Zr2PTe2 in R-3m, #166 / r²SCAN+rVV10 (remark: metallic, and in good metals electrons carry most of the heat) / Pugh's ductility index (B/G): 1.49 / longitudinal sound velocity: 3.71 km s⁻¹ / shear-wave speed cs: 2.21 km s⁻¹ / average sound velocity: 2.44 km s⁻¹ / Debye temperature (ΘD): 248 K / amorphous limit of the lattice thermal conductivity: 0.53 W m⁻¹ K⁻¹; vs observed: Debye temperature = 250 K (single crystal, calorimetric, T^3 term of heat capacity)
Ru5TaTi4 in P4/mmm, #123 / r²SCAN (remark: metallic, and in good metals electrons carry most of the heat) / Pugh's ductility index (B/G): 2.05 / longitudinal sound velocity: 6.28 km s⁻¹ / shear-wave speed cs: 3.41 km s⁻¹ / average sound velocity: 3.81 km s⁻¹ / Debye temperature (ΘD): 463 K / amorphous limit of the lattice thermal conductivity: 1.2 W m⁻¹ K⁻¹